ErAu3Al7 (R-3c): calculated and measured properties

Volume
- calculated, r²SCAN: 17.71 Å³/atom
- expt.: 17.59 Å³/atom (diffraction)